First-principles data

DFT (PBE) run on Ba2ZnBi2 in Ibam, +3% biaxial strain in the (010) plane finished: volume = 40.4 Å³/atom; vs measured: unstrained Ba2ZnBi2 (Ibam): volume = 36.96 Å³/atom (200 K, diffraction)